Simulation summary

PET-MAD-S 1.6 (machine-learned potential) gives SiGe4C (space group P3m1, trigonal) a modulus of rigidity (Hill average) of 52.06 GPa, a Young's modulus (Voigt–Reuss–Hill average) of 130.2 GPa, a C11 of 152.7 GPa, a C12 of 48.25 GPa, a C13 of 46.78 GPa and a C33 of 196.4 GPa.
r2SCAN predicts that Zr2Ir (space group I4/mmm, tetragonal) has an E_form of -0.66 eV atom⁻¹.
PBEsol gives LuSc4 (space group I4/mmm, tetragonal) a cell volume per atom of 24.3 Å³ per atom.
r2SCAN gives Rb4RuO4 (space group C2/m, monoclinic) (remark: doubtful) a m_h* (harmonic average over directions) of 5.826 m_0.
PBEsol gives In2GaAl3As6 (space group P31m, trigonal) (remark: doubtful) an orientationally averaged electronic relative permittivity ε_r,∞ of 11.42 and a polarization-averaged long-wavelength refractive index of 3.379.
rVV10 gives Ti2SiPTe2 (space group P-4m2, tetragonal) (remark: without LO-TO splitting) an ω_max(Γ) of 368 1/cm.
In experiments on unstrained SiO2 (amorphous), the electronic permittivity is 2.25. In experiments on unstrained SiO2 (moganite, C2/c), the refractive index is 1.52 (at 589 nm, mean index). r2SCAN predicts that coesite (silica) (under biaxial strain of +2.4% in the (100) plane, other dimensions fixed) has a lowest zone-center optical phonon frequency (negative if imaginary) of 79.08 1/cm, an orientationally averaged electronic relative permittivity ε_r,∞ of 2.503 and a polarization-averaged long-wavelength refractive index of 1.582.
PBEsol gives WMoRu2 (space group P4/mmm, tetragonal) a calculated band-gap energy of 0.00 eV.
HSE06 predicts that MgCuP (space group P4/nmm, tetragonal) has a calculated min. direct gap of 1.279 eV and a m_h* (harmonic average over directions) of 0.202 m_0.
HSE06 gives AuCu7 (space group Fm-3m, cubic) a calculated band-gap energy of 0.00 eV.
r2SCAN gives InGa3P3As (space group P3m1, trigonal) a lowest zone-center optical phonon frequency (negative if imaginary) of 53.21 1/cm.
PBEsol predicts that KLiBe2P2 (space group P-3m1, trigonal) (remark: without LO-TO splitting) has an ω_max(Γ) of 647 1/cm.
PBEsol+SOC predicts that Si3GeSn2 (space group P3m1, trigonal) (under biaxial strain of -2.25% in the (0001) plane, other dimensions fixed) has a calculated band-gap energy of 0.00 eV.
HSE06 predicts that macedonite (lead titanate) has a calculated min. direct gap of 3.962 eV.
HSE06 predicts that ScCuSeTe (space group R-3m, rhombohedral) has a calculated min. direct gap of 1.925 eV.
r²SCAN+D3(BJ) predicts that BiSbSTeSe (space group Cm, monoclinic) (biaxial ε_∥ = -1%, (100) plane) has a lowest zone-center optical phonon frequency (negative if imaginary) of 31.63 1/cm.
WC predicts that MgHg2Te3 (space group Cmc2_1, orthorhombic) has a K_0 of 42 GPa.
PBEsol gives Cu2AgNi3O6 (space group C2/m) a mean bond length at the Cu site for 4-fold coordination of 2.085 Å and a mean bond length at the Ag site for 4-fold coordination of 2.216 Å.
r2SCAN predicts that HgZnS2 (space group I-42d) (at 4.5 GPa) has a cell volume per atom of 21.2 Å³ per atom.
HSE06 predicts that KGeO6I (space group P312, trigonal) (uniaxially strained by -1.2% along [1-100]) has a calculated band-gap energy of 4.85 eV.
r2SCAN predicts that CuYCl4 (space group I-4) has an E_form of -1.80 eV atom⁻¹.
MVS gives CdInPSe (space group R3m, rhombohedral) a calculated min. direct gap of 1.771 eV.
vdW-DF2 predicts that Hf3Sn2SSe9 (space group P3m1, trigonal) has a m_h* (harmonic average over directions) of 0.344 m_0.
PBEsol predicts that Ag3BiSe4 (space group C2/m, monoclinic) has a unit cell dimension a of 10.95 Å, a b of 7.879 Å, a c-axis length of 4.119 Å, a crystallographic density D_x of 7.932 g/cm3, an average nearest-neighbor distance of 2.659 Å and a cell angle beta (conventional cell) of 90.49 deg.
PBEsol gives La2PtAgZn4 (space group Amm2, orthorhombic) a Debye temperature from elastic constants of 224.9 K.
PET-OMat-S (machine-learned potential) gives Pt2Ni4AlGe5 (space group I4/mmm, tetragonal) (remark: without LO-TO splitting) an ω_max(Γ) of 288 1/cm.
Measurements on N2 (Pa-3) find a highest zone-centre phonon of 2328 cm⁻¹ (Raman). r²SCAN+D3(BJ) gives N (space group C2221) (remark: without LO-TO splitting) an ω_max(Γ) of 2414 1/cm.
SCAN gives KTlCu2Cl4 (space group I222, orthorhombic) (remark: doubtful: it includes the strain energy of another functional's geometry) an E_form of -1.13 eV atom⁻¹.
r2SCAN gives Pb3HgSe2Te2 (space group R-3m, rhombohedral) an E_form of -0.42 eV atom⁻¹.
Measurements on YB2 (P6/mmm) find a volume of 11.98 Å³/atom (diffraction). r²SCAN+D3(BJ)-ATM gives AlB2-type yttrium diboride a cell volume per atom of 12.0 Å³ per atom.
HSE06 predicts that Cs2PbO3 (space group Cmc2_1, orthorhombic) has a calculated band-gap energy of 2.94 eV.
PET-OMat-S (machine-learned potential) gives Fe3Ni3Sb2As (space group P-6) (remark: not the ground state) an E_form of 0.04 eV atom⁻¹.